IrPt2NiSi2 in R-3m, at 4 GPa | LDA | density of states within about 0.2 eV of the Fermi energy: 0.626 states/eV per atom
HfTaC2 in R-3m | revPBE | density of states within about 0.2 eV of the Fermi energy: 0.285 states/eV per atom | mean Fermi speed: 7.435 10⁵ m/s
Ta₃Ga₂ in P4/mbm | PBEsol | density of states within about 0.2 eV of the Fermi energy: 0.330 states/eV per atom
Pt₂GeSi in Pmc2₁ | r2SCAN | density of states within about 0.2 eV of the Fermi energy: 0.224 states/eV per atom
Au in Fm-3m | PBEsol | density of states within about 0.2 eV of the Fermi energy: 0.282 states/eV per atom | mean Fermi speed: 13.42 10⁵ m/s | Hill shear modulus: 25.08 GPa | Hill-averaged Young's modulus: 71.85 GPa | C11: 195.8 GPa | C12: 167.9 GPa; vs experiment: shear modulus 27.8 GPa (298 K), Young's modulus 74.5 GPa (polycrystal, cast), C11 186 GPa (single crystal, 298 K, adiabatic), C12 163 GPa (single crystal, 300 K)
V₂O₅ in I4/mmm | PBE | density of states within about 0.2 eV of the Fermi energy: 0.289 states/eV per atom
AgAl in Cmmm, at 2.5 GPa | r2SCAN+D3(BJ) | density of states within about 0.2 eV of the Fermi energy: 0.243 states/eV per atom | mean Fermi speed: 10.80 10⁵ m/s
WCu in R-3m, -2.25% biaxial strain in the (0001) plane | PBEsol | density of states within about 0.2 eV of the Fermi energy: 0.564 states/eV per atom | mean Fermi speed: 6.344 10⁵ m/s | E_strained − E_unstrained: 28.45 meV atom⁻¹ | average in-plane stress (tensile positive): -15.10 GPa
CuVSSe in Pmm2, +1% biaxial strain in the (001) plane | AM05 | density of states within about 0.2 eV of the Fermi energy: 0.438 states/eV per atom | mean Fermi speed: 2.492 10⁵ m/s | near-EF spin polarization: 99.90 % | maximum local spin moment: 1.893 Bohr magnetons
Li2HgGa2As in P3m1 | PBE | density of states within about 0.2 eV of the Fermi energy: 0.186 states/eV per atom
antiperovskite Ti3InC in Pm-3m | PBE | density of states within about 0.2 eV of the Fermi energy: 0.698 states/eV per atom
TaW₄CN₄ in P-6m2 | LDA (VWN) (remark: doubtful: the k-mesh, or the interpolation on it, may be too coarse) | density of states within about 0.2 eV of the Fermi energy: 0.380 states/eV per atom
Zr₂TiNbC₂Si₂ in Pmm2 | r2SCAN | density of states within about 0.2 eV of the Fermi energy: 0.466 states/eV per atom
Ni in Fm-3m | LDA | density of states within about 0.2 eV of the Fermi energy: 1.776 states/eV per atom | mean Fermi speed: 2.726 10⁵ m/s | near-EF spin polarization: -80.42 % | maximum local spin moment: 0.689 Bohr magnetons | Hill shear modulus: 113.9 GPa | Hill-averaged Young's modulus: 298.0 GPa; vs experiment: ordered moment 0.6 μB (for Ni, reduced to saturation at 0 K), shear modulus 80 GPa, Young's modulus 206 GPa (purity >98%)
HgSb₃ in Pm-3m | r2SCAN | density of states within about 0.2 eV of the Fermi energy: 0.642 states/eV per atom
SbNbTe4 in P-6m2, at 1 GPa | r2SCAN | density of states within about 0.2 eV of the Fermi energy: 0.831 states/eV per atom